According to r2SCAN meta-GGA, Ca3Al2As4 (C2/c, #15) (ε_biax = +2.4% in the (010) plane) (remark: without LO-TO splitting) has a highest optical phonon frequency at Γ of 357 cm-1.

When PbS (Fm-3m) at ambient pressure is measured, the highest zone-centre phonon is 65 cm⁻¹ (at 300 K). According to r2SCAN meta-GGA, PbS (P2_1/m, #11) (at p = 3 GPa) (remark: without LO-TO splitting) has a highest optical phonon frequency at Γ of 272 cm-1.

At the DFT (PBEsol) level, Mg2Sc2Rh3 (R-3m, #166) (remark: without LO-TO splitting) shows a highest optical phonon frequency at Γ of 300 cm-1.

At the MACE-MPA-0 (machine-learned potential) level, Ba2ZrTiSe6 (Fm-3m) (remark: without LO-TO splitting) shows a highest optical phonon frequency at Γ of 246 cm-1.